At the rev-vdW-DF2 level, MoVS4 [P-6m2] shows a density of states within about 0.2 eV of the Fermi level of 0.344 states/eV per atom, a spin polarisation near the Fermi level of -32.91 % and a largest spin moment on one atom of 0.648 μB. According to GGA-PBE, CoNi3Sn4 [P2/m] has a density of states within about 0.2 eV of the Fermi level of 0.619 states/eV per atom. At the GGA-PBE level, In3AlSb3As [Pmmm] (+0.8% uniaxial strain along [100]) shows a density of states within about 0.2 eV of the Fermi level of 0.540 states/eV per atom, an energy relative to the unstrained cell of 0.280 meV/atom and a uniaxial stress, positive in tension of 0.345 GPa. According to LDA, GeSiCSn [Cm] (+1.5% biaxial strain in the (100) plane, other dimensions held) has a density of states within about 0.2 eV of the Fermi level of 0.260 states/eV per atom, an energy relative to the unstrained cell of 4.261 meV/atom and a mean in-plane stress, positive in tension of 2.378 GPa. According to GGA-PBEsol, a 2D form of WHfSTe3 (on the lattice of WMoSTe3) has a density of states within about 0.2 eV of the Fermi level of 0.592 states/eV per atom. According to LDA, Li2HfMoO4 [P-6m2] has a density of states within about 0.2 eV of the Fermi level of 0.646 states/eV per atom. According to RPBE+SOC, NiSi2 [Fm-3m] has a density of states within about 0.2 eV of the Fermi level of 0.296 states/eV per atom and a mean Fermi velocity of 6.561 10⁵ m/s. According to r²SCAN, FeCoPd2 [F-43m] has a density of states within about 0.2 eV of the Fermi level of 0.937 states/eV per atom, a mean Fermi velocity of 3.034 10⁵ m/s, a spin polarisation near the Fermi level of -73.75 % and a largest spin moment on one atom of 3.297 μB. According to r²SCAN, AuNiO2 [P63/mmc] has a density of states within about 0.2 eV of the Fermi level of 0.388 states/eV per atom, a spin polarisation near the Fermi level of 92.25 % and a largest spin moment on one atom of 1.077 μB. When Co0.75Mn0.25 (alloy, Fm-3m) is measured, the ordered moment is 0.6 μB (for Co, average moment). At the GGA-PBEsol level, MnCo3 [P2/m] shows a density of states within about 0.2 eV of the Fermi level of 1.223 states/eV per atom, a mean Fermi velocity of 2.365 10⁵ m/s, a spin polarisation near the Fermi level of -49.81 % and a largest spin moment on one atom of 2.911 μB. At the optB86b-vdW level, SbNiS3 [C2/m] (at 4.5 GPa) shows a density of states within about 0.2 eV of the Fermi level of 0.454 states/eV per atom. Measurements on unstrained Fe0.5Ni0.5 (alloy, Fm-3m) find an ordered moment of 2.6 μB (for Fe, neutron diffraction and magnetometry). At the GGA-PBE level, NiFe [C2/m] (+1.5% biaxial strain in the (100) plane) shows a density of states within about 0.2 eV of the Fermi level of 0.863 states/eV per atom, a mean Fermi velocity of 3.032 10⁵ m/s, a spin polarisation near the Fermi level of -63.44 %, a largest spin moment on one atom of 2.667 μB, an energy relative to the unstrained cell of 5.470 meV/atom and a mean in-plane stress, positive in tension of 5.155 GPa. At the GGA-PBE level, CoNiGe4 [R-3m] shows a density of states within about 0.2 eV of the Fermi level of 0.323 states/eV per atom. At the LAK level, theta-dinickel silicide [P6_3/mmc] shows a density of states within about 0.2 eV of the Fermi level of 0.563 states/eV per atom. At the GGA-PBE level, Ag3Cu3Bi2 [Pmm2] (-1.5% biaxial strain in the (001) plane) shows a density of states within about 0.2 eV of the Fermi level of 0.401 states/eV per atom, an energy relative to the unstrained cell of 1.982 meV/atom and a mean in-plane stress, positive in tension of -1.200 GPa. At the LDA level, cubic PbMoO3 (at 2 GPa) shows a density of states within about 0.2 eV of the Fermi level of 0.384 states/eV per atom. According to rSCAN, GeC [P-6m2] has a density of states within about 0.2 eV of the Fermi level of 0.357 states/eV per atom and a mean Fermi velocity of 10.44 10⁵ m/s. According to GGA-PBEsol, InTe (indium monotelluride) [Fm-3m] (-3% uniaxial strain along [001]) has a density of states within about 0.2 eV of the Fermi level of 0.451 states/eV per atom, a mean Fermi velocity of 9.904 10⁵ m/s and a uniaxial stress, positive in tension of -3.367 GPa. According to revPBE+U, SnCdSTe [R3m] (on the lattice of PbCdSTe) (remark: doubtful) has a density of states within about 0.2 eV of the Fermi level of 0.053 states/eV per atom. At the GGA-PBEsol level, hcp Nb [P63/mmc] shows a density of states within about 0.2 eV of the Fermi level of 1.351 states/eV per atom. According to GGA-PBEsol, Ge3C [P3m1] (+3% shear strain between [1-100] and [0001]) has a density of states within about 0.2 eV of the Fermi level of 0.194 states/eV per atom, an energy relative to the unstrained cell of 2.446 meV/atom and a shear stress of 1.528 GPa. According to LDA, Nb3Co2NiSi3 [P3m1] (on the lattice of V3Co2NiSi3) has a density of states within about 0.2 eV of the Fermi level of 0.508 states/eV per atom. At the LDA level, W2V3C5 [I-4m2] shows a density of states within about 0.2 eV of the Fermi level of 0.637 states/eV per atom. According to GGA-PBE, Sr2HfRuO6 [P4/mmm] (-3% biaxial strain in the (110) plane) has a density of states within about 0.2 eV of the Fermi level of 0.365 states/eV per atom, a spin polarisation near the Fermi level of -9.60 %, a largest spin moment on one atom of 0.521 μB and a mean in-plane stress, positive in tension of -12.28 GPa.